DFT results

According to PBE+D3(BJ), the (110) surface of chalcopyrite CuInSe2 (space group I-42d) (12.2 Å film) has a conduction band minimum below the vacuum level of 4.46 eV. Measurements on CuInSe2 (I-42d) find an electron affinity of 4.58 eV.
At the PBEsol level, the (010) surface of CdZnO2 (space group Pmc21) (12.0 Å film) shows a conduction band minimum below the vacuum level of 5.19 eV.
At the LDA level, the TlSe-type TlInTe2(101) surface (space group I4/mcm) (d_slab = 8.1 Å) shows a conduction band minimum below the vacuum level of 4.22 eV.
According to PBEsol, the (0001) surface of beta-Sn3N4 (space group P63/m) (8.6 Å film) has a conduction band minimum below the vacuum level of 5.74 eV.
At the PBE0@PBE level, a 2D form of GeH (space group P-3m1) (layer count 1) shows a conduction band minimum below the vacuum level of 2.83 eV.
According to LDA, the (11-20) surface of InGaSbAs (space group R3m) (10.8 Å film) has a conduction band minimum below the vacuum level of 4.40 eV.
At the PBEsol level, the rock-salt BaTe(110) surface (d_slab = 19.7 Å) shows a conduction band minimum below the vacuum level of 2.79 eV. Measurements on BaTe (cubic, Fm-3m) find an electron affinity of 1.43 eV (298 K).
According to LDA, a 2D form of orthorhombic GeSe (layer count 2) has a conduction band minimum below the vacuum level of 3.74 eV. In the lab, GeSe (Pnma) shows an electron affinity of 4.27 eV (ionisation energy less the band gap).
At the PBEsol level, the In2CTe(11-20) surface (space group R3m) (d_slab = 5.9 Å) shows a conduction band minimum below the vacuum level of 4.33 eV.
According to r²SCAN, the (100) surface of Cd4ZnS3Se2 (space group Imm2) (4.1 Å film) has a conduction band minimum below the vacuum level of 3.59 eV.
According to PBEsol, the (110) face of orthorhombic tridymite (SiO2) (space group C2221) (d_slab = 4.4 Å) has a conduction band minimum below the vacuum level of 2.89 eV. When SiO2 (amorphous) is measured, the electron affinity is 0.9 eV (298 K).
At the RPBE level, a neutral Hf vacancy in a sheet of Hf2SnS6 (27-atom cell) (remark: doubtful) shows a conduction band minimum below the vacuum level of 5.05 eV.